Task: estimate the GGA-PBEsol result for L12 titanium trialuminide [Pm-3m, #221].
Answer: density ρ 3.473 g cm⁻³, mean nearest-neighbour distance 2.792 Å, length of lattice vector a 3.949 Å, mean Al–neighbor distance (12 nearest neighbors) 2.792 Å and mean Ti–neighbor distance (12 nearest neighbors) 2.792 Å
Measurements on it find a = 4.001 Å (metastable L1_2, AuCu3 type, made by mechanical alloying). Measurements on TiAl3 (D0_22, I4/mmm) find a density of 3.369 g/cm³.

Task: estimate the GGA-PBEsol result for diamond-cubic germanium.
Answer: density ρ 5.286 g cm⁻³, mean nearest-neighbour distance 2.456 Å, length of lattice vector a 5.673 Å and min. NN distance for Ge 2.456 Å
In experiments on Ge (Fd-3m), the density is 5.33 g/cm³ (300 K) and a = 5.66 Å (298 K).

Task: estimate the GGA-PBEsol result for K2HI [P4/mmm, #123].
Answer: density ρ 2.316 g cm⁻³, mean nearest-neighbour distance 3.329 Å, mean I–neighbor distance (6 nearest neighbors) 3.331 Å and mean H–neighbor distance (6 nearest neighbors) 3.331 Å

Task: estimate the GGA-PBEsol result for purple plague (gold dialuminide) (+1% (001) biaxial strain).
Answer: density ρ 7.649 g cm⁻³, mean nearest-neighbour distance 2.606 Å, shortest center-to-vertex distance in the Al coordination polyhedron 2.606 Å, longest Al bond length in the first coordination shell 2.606 Å and out-of-plane strain ε_⊥ for the (001) orientation -1.257 %
In the lab, unstrained AuAl2 (fcc, Fm-3m) shows a density of 7.71 g/cm³ (X-ray density from lattice constant).

Q: What does GGA-PBEsol give for Ni3Si [Pm-3m] (-0.8% uniaxial strain along [110])?
A: The density ρ is 8.207 g cm⁻³, the mean nearest-neighbour distance is 2.428 Å, the shortest center-to-vertex distance in the Si coordination polyhedron is 2.428 Å, the longest Si bond length in the first coordination shell is 2.449 Å and the mean strain normal to the load axis is 0.220 %.
Experiment gives unstrained Ni3Si (cubic, Pm-3m) a density of 7.87 g/cm³ (calculated from X-ray lattice constants).

Q: What does r²SCAN give for ScCdGe [P63mc]?
A: The density ρ is 6.472 g cm⁻³, the mean nearest-neighbour distance is 2.796 Å, the length of lattice vector a is 4.583 Å, the c-axis length is 6.489 Å and the mean Cd-site bond distance (CN = 7) is 2.906 Å.

Task: estimate the GGA-PBEsol result for TiSiCN [P4/mmm, #123].
Answer: density ρ 4.597 g cm⁻³, mean nearest-neighbour distance 2.072 Å, length of lattice vector a 2.981 Å, c-axis length 4.144 Å and mean Si-site bond distance (CN = 6) 2.096 Å

Task: estimate the GGA-PBEsol result for indium oxide fluoride (InOF) [R-3m, #166].
Answer: density ρ 6.992 g cm⁻³, mean nearest-neighbour distance 2.215 Å, length of lattice vector a 3.654 Å, c-axis length 18.46 Å and mean In-site bond distance (CN = 8) 2.272 Å
As measured, InOF (Fddd) has a density of 6.6 g/cm³.

Q: What does GGA-PBEsol give for NaCl-type strontium monoselenide?
A: The density ρ is 4.652 g cm⁻³, the mean nearest-neighbour distance is 3.098 Å, the length of lattice vector a is 6.196 Å and the mean Sr-site bond distance (CN = 6) is 3.098 Å.
Experimentally, it has a density of 4.53 g/cm³ (rock-salt, calculated density) and a = 6.246 Å (rock salt).

Q: What does GGA-PBEsol give for VWSi4 [Cmmm]?
A: The density ρ is 7.400 g cm⁻³, the mean nearest-neighbour distance is 2.564 Å, the length of lattice vector a is 4.476 Å, the lattice parameter b is 7.787 Å, the c-axis length is 4.470 Å and the mean V-site bond distance (CN = 10) is 2.582 Å.

Q: What does r²SCAN give for B2AsBi [P-4m2, #115]?
A: The density ρ is 7.505 g cm⁻³, the mean nearest-neighbour distance is 2.180 Å, the length of lattice vector a is 3.613 Å, the c-axis length is 5.178 Å and the mean Bi-site bond distance (CN = 4) is 2.318 Å.

Q: What does r²SCAN give for AgZnN [F-43m, #216]?
A: The density ρ is 7.745 g cm⁻³, the mean nearest-neighbour distance is 2.354 Å, the length of lattice vector a is 5.436 Å and the mean Ag-site bond distance (CN = 4) is 2.354 Å.

Task: estimate the GGA-PBEsol result for antimony monoiodide (SbI) [P63/mmc, #194].
Answer: density ρ 7.000 g cm⁻³, mean nearest-neighbour distance 3.300 Å, length of lattice vector a 3.669 Å, c-axis length 10.12 Å and mean Sb-site bond distance (CN = 6) 3.300 Å

Task: estimate the GGA-PBEsol result for B1 strontium monosulfide.
Answer: density ρ 3.722 g cm⁻³, mean nearest-neighbour distance 2.989 Å, length of lattice vector a 5.978 Å and mean Sr-site bond distance (CN = 6) 2.989 Å
Experimentally, it has a density of 3.7 g/cm³ (cubic, 288 K) and a = 6.02 Å.

Q: What does GGA-PBEsol give for B1 cadmium monosulfide?
A: The density ρ is 6.125 g cm⁻³, the mean nearest-neighbour distance is 2.696 Å, the length of lattice vector a is 5.391 Å and the min. NN distance for Cd is 2.696 Å.
As measured, CdS (Fm-3m) has a = 5.464 Å (powder). As measured, CdS (phase not stated) has a density of 4.82 g/cm³ (single crystal, hexagonal, class 6mm).

Q: What does GGA-PBEsol give for C15 ZrMo2 [Fd-3m, #227]?
A: The density ρ is 8.800 g cm⁻³, the mean nearest-neighbour distance is 2.816 Å, the length of lattice vector a is 7.532 Å and the mean Mo-site bond distance (CN = 6) is 2.663 Å.
Measurements on ZrMo2 (Fd-3m) find a density of 8605 kg/m³ (C15 Laves, polycrystal, theoretical density from lattice constant, XRD) and a = 7.53 Å (MgCu2 type).

Task: estimate the GGA-PBEsol result for CdHgSe2 [P3m1, #156].
Answer: density ρ 6.823 g cm⁻³, mean nearest-neighbour distance 2.647 Å, length of lattice vector a 4.329 Å, c-axis length 7.062 Å and mean Hg-site bond distance (CN = 4) 2.657 Å

Q: What does GGA-PBEsol give for B2 PdCu [Pm-3m, #221] (+1.2% (001) biaxial strain)?
A: The density ρ is 10.81 g cm⁻³, the mean nearest-neighbour distance is 2.570 Å, the shortest center-to-vertex distance in the Cu coordination polyhedron is 2.570 Å, the longest Cu bond length in the first coordination shell is 2.570 Å and the out-of-plane strain ε_⊥ for the (001) orientation is -1.913 %.

Q: What does GGA-PBEsol give for LaRuC [P4/nmm, #129]?
A: The density ρ is 7.416 g cm⁻³, the mean nearest-neighbour distance is 2.396 Å, the length of lattice vector a is 3.710 Å, the c-axis length is 8.197 Å and the mean C-site bond distance (CN = 4) is 2.104 Å.

Task: estimate the GGA-PBEsol result for NaCl-type barium monoselenide (+1.5% (001) biaxial strain).
Answer: density ρ 4.966 g cm⁻³, mean nearest-neighbour distance 3.265 Å, shortest center-to-vertex distance in the Se coordination polyhedron 3.265 Å, longest Se bond length in the first coordination shell 3.328 Å and out-of-plane strain ε_⊥ for the (001) orientation -0.414 %
In the lab, unstrained BaSe (Fm-3m) shows a density of 4.937 g/cm³.

Q: What does GGA-PBEsol give for TaNbSi2 [Fm-3m]?
A: The density ρ is 8.974 g cm⁻³, the mean nearest-neighbour distance is 2.707 Å, the length of lattice vector a is 6.251 Å and the mean Si-site bond distance (CN = 8) is 2.707 Å.

Q: What does GGA-PBEsol give for Lu3PbC [Pm-3m]?
A: The density ρ is 11.76 g cm⁻³, the mean nearest-neighbour distance is 2.555 Å, the length of lattice vector a is 4.718 Å and the mean Lu-site bond distance (CN = 2) is 2.359 Å.

Q: What does GGA-PBEsol give for K4H3Br [Pm-3m, #221]?
A: The density ρ is 1.784 g cm⁻³, the mean nearest-neighbour distance is 3.031 Å, the length of lattice vector a is 6.062 Å, the mean Br–neighbor distance (6 nearest neighbors) is 3.031 Å and the mean H–neighbor distance (6 nearest neighbors) is 3.031 Å.

Task: estimate the GGA-PBEsol result for TiOS [P213].
Answer: density ρ 4.106 g cm⁻³, mean nearest-neighbour distance 2.110 Å, length of lattice vector a 5.374 Å and mean Ti-site bond distance (CN = 3) 1.958 Å

Task: estimate the GGA-PBEsol result for Ge2C [I41/amd, #141].
Answer: density ρ 5.756 g cm⁻³, mean nearest-neighbour distance 2.044 Å, length of lattice vector a 3.466 Å, c-axis length 15.10 Å and mean C-site bond distance (CN = 4) 2.044 Å

Task: estimate the GGA-PBEsol result for ZrIn [P4/nmm, #129].
Answer: density ρ 7.640 g cm⁻³, mean nearest-neighbour distance 2.981 Å, length of lattice vector a 3.813 Å, c-axis length 6.159 Å and mean In-site bond distance (CN = 14) 3.318 Å

Task: estimate the GGA-PBEsol result for antifluorite dilithium selenide (under uniaxial strain of -1.6% in the [001] direction).
Answer: density ρ 2.960 g cm⁻³, mean nearest-neighbour distance 2.567 Å, shortest center-to-vertex distance in the Se coordination polyhedron 2.567 Å, longest Se bond length in the first coordination shell 2.567 Å and mean strain normal to the load axis 0.349 %
In the lab, unstrained Li2Se (fluorite, Fm-3m) shows a density of 2.83 g/cm³ (X-ray).

Task: estimate the GGA-PBEsol result for BeZnSe2 [P3m1].
Answer: density ρ 4.926 g cm⁻³, mean nearest-neighbour distance 2.281 Å, length of lattice vector a 3.794 Å, c-axis length 6.283 Å and mean Be-site bond distance (CN = 4) 2.276 Å

Task: estimate the GGA-PBEsol result for B2 RuGa (-1% (110) biaxial strain).
Answer: density ρ 10.74 g cm⁻³, mean nearest-neighbour distance 2.563 Å, shortest center-to-vertex distance in the Ga coordination polyhedron 2.563 Å, longest Ga bond length in the first coordination shell 2.595 Å and out-of-plane strain ε_⊥ for the (110) orientation 0.818 %

Q: What does GGA-PBEsol give for NbRh3 [Pm-3m, #221]?
A: The density ρ is 11.73 g cm⁻³, the mean nearest-neighbour distance is 2.719 Å, the length of lattice vector a is 3.845 Å and the mean Nb-site bond distance (CN = 12) is 2.719 Å.
As measured, NbRh3 (Pm-3m) has a = 3.857 Å (diffraction).

Q: What does GGA-PBEsol give for vanadium(II) selenide (VSe) [P63/mmc, #194] (remark: not the ground state)?
A: The density ρ is 6.502 g cm⁻³, the mean nearest-neighbour distance is 2.551 Å, the length of lattice vector a is 3.646 Å, the c-axis length is 5.764 Å and the mean Se-site bond distance (CN = 6) is 2.551 Å.
Measurements on it find a = 3.58, c = 5.977 Å (NiAs type).

Q: What does GGA-PBEsol give for CaRu2P2 [I4/mmm, #139]?
A: The density ρ is 6.454 g cm⁻³, the mean nearest-neighbour distance is 2.479 Å, the length of lattice vector a is 4.030 Å, the c-axis length is 9.636 Å and the mean Ca-site bond distance (CN = 16) is 3.129 Å.
As measured, CaRu2P2 (I4/mmm) has a = 4.044, c = 9.834 Å (powder X-ray diffraction).